DFT results

full-Heusler TiPd2Sn
functional: MACE-MPA-0 (machine-learned potential)
ΔEf: -0.60 eV/atom

Zr2TaWN2 in P4mm
functional: r2SCAN+SOC
ΔEf: -0.54 eV/atom

NbMo2 in I4/mmm
functional: DFT-r2SCAN
ΔEf: -0.12 eV/atom

AuAg2Sn in P3m1
functional: DFT-r2SCAN
ΔEf: 0.10 eV/atom

HfV2NbN4 in P-6m2
functional: DFT-r2SCAN
ΔEf: -1.30 eV/atom

Mo3ZrN4 in P-6m2
functional: DFT-PBEsol
ΔEf: -0.69 eV/atom

AgCuAl in F-43m
functional: DFT-PBEsol
ΔEf: 0.10 eV/atom

RuIr in P4/mmm
functional: DFT-PBEsol
ΔEf: -0.03 eV/atom

WNbC2 in P-6m2
functional: DFT-PBEsol
ΔEf: -0.23 eV/atom

In2AlPAs2 in I-4m2
functional: DFT-PBE
ΔEf: -0.32 eV/atom

TiRu2Ta in P4/mmm
functional: PET-OMat-S (machine-learned potential)
ΔEf: -0.53 eV/atom

PtCuAl3 in P3m1
functional: SevenNet-0 (machine-learned potential)
ΔEf: -0.63 eV/atom

Hf2TiCN2 in P3m1
functional: DFT-PBEsol
ΔEf: -1.60 eV/atom

GaSbBP3 in P3m1
functional: PBE+D3
ΔEf: 0.09 eV/atom

MoAg in P4/nmm
functional: DFT-PBEsol
ΔEf: 0.41 eV/atom

L21 ScAu2Al
functional: DFT-PBEsol
ΔEf: -0.74 eV/atom

rocksalt lanthanum monosulfide
functional: DFT-PBEsol
ΔEf: -2.26 eV/atom
experiment: formation enthalpy = -2.36 eV/atom (298 K, thermochemical tables)

La4O4SeS in C2/m
functional: DFT-PBE
ΔEf: -3.13 eV/atom

cesium potassium antimonide in Fm-3m
functional: PET-MAD-S 1.6+D3(BJ) (machine-learned potential)
ΔEf: -0.62 eV/atom

LiBGeS4 in I-4
functional: DFT-PBEsol
ΔEf: -0.64 eV/atom

ordered In0.75Ga0.25Sb in P-43m
functional: DFT-PBEsol
ΔEf: -0.08 eV/atom

CoNiSi4 in R-3m
functional: DFT-r2SCAN
ΔEf: -0.43 eV/atom

ordered Ga0.5In0.5Sb in C222
functional: SevenNet-l3i5 (machine-learned potential)
ΔEf: 0.02 eV/atom

HgAl2S4 in I-4
functional: DFT-PBEsol
ΔEf: -0.84 eV/atom